MoAlB MAB phase: theory against experiment

Debye temperature
- calculated, PBEsol: 704.9 K
- calculated, PET-OMAD-S (machine-learned potential): 683.1 K
- calculated, r2SCAN: 716 K
- lab: 676 K (from the low-temperature heat capacity, on a polycrystal)
- lab: 675.7 K (layered orthorhombic MoAlB, ceramic, calorimetric, relaxation calorimetry)

Volume
- calculated, rev-vdW-DF2: 11.66 Å³/atom
- calculated, r2SCAN: 11.55 Å³/atom
- calculated, PET-OMat-S (machine-learned potential): 11.73 Å³/atom
- calculated, LDA: 11.24 Å³/atom
- calculated, SevenNet-l3i5 (machine-learned potential): 11.74 Å³/atom
- calculated, PBE: 11.71 Å³/atom
- calculated, optPBE-vdW: 11.82 Å³/atom
- calculated, PET-OMAD-S (machine-learned potential): 11.46 Å³/atom
- calculated, PBEsol: 11.48 Å³/atom
- calculated, r2SCAN+SOC: 11.56 Å³/atom
- calculated, HSE06: 11.44 Å³/atom
- calculated, r2SCAN+rVV10: 11.5 Å³/atom
- calculated, MACE-MPA-0 (machine-learned potential): 11.53 Å³/atom
- lab: 11.61 Å³/atom (diffraction)

Resistivity at 300 K
- calculated, r2SCAN: 21.79 μΩ cm
- calculated, PBEsol: 20.52 μΩ cm
- calculated, phonons alone in r2SCAN, at 300 K: 21.56 μΩ cm
- lab: 34.4 μΩ cm (ceramic, hot-pressed, up to 96.7% dense)
- lab: 64 μΩ cm (single crystal, 300 K)

Band gap
- calculated, SCAN: 0.00 eV
- calculated, PBE: 0.00 eV
- calculated, MS2: 0.00 eV
- calculated, vdW-DF: 0.00 eV
- calculated, rev-vdW-DF2: 0.00 eV
- calculated, WC: 0.00 eV
- calculated, TPSS: 0.00 eV
- calculated, LDA: 0.00 eV
- calculated, optPBE-vdW: 0.00 eV
- calculated, r2SCAN+SOC: 0.00 eV
- calculated, PBEsol: 0.00 eV
- calculated, r2SCAN: 0.00 eV
- calculated, HSE06: 0.00 eV
- calculated, r2SCAN+rVV10: 0.00 eV
- lab: 0 eV (metallic, no gap)

Formation energy
- calculated, the RPA on formation and cohesion (on r2SCAN's orbitals): -0.45 eV/atom
- calculated, PBEsol: -0.485 eV/atom
- calculated, r2SCAN: -0.483 eV/atom
- calculated, PET-OMAD-S (machine-learned potential): -0.483 eV/atom
- calculated, MACE-MPA-0 (machine-learned potential): -0.471 eV/atom
- calculated, PBE: -0.45 eV/atom
- calculated, r2SCAN+rVV10: -0.485 eV/atom
- lab: -132 kJ/mol, or -0.456 eV/atom (formation enthalpy, layered orthorhombic MoAlB, ceramic, 298 K, thermal analysis and calorimetry with literature data for MoB and Al)

Young's modulus
- calculated, r2SCAN: 377 GPa
- calculated, r2SCAN+rVV10: 383 GPa
- calculated, PET-OMAD-S (machine-learned potential): 343.3 GPa
- calculated, PBE: 346 GPa
- calculated, PBEsol: 366 GPa
- lab: 372.9 GPa (layered orthorhombic MoAlB, ceramic, 300 K, resonant ultrasound spectroscopy)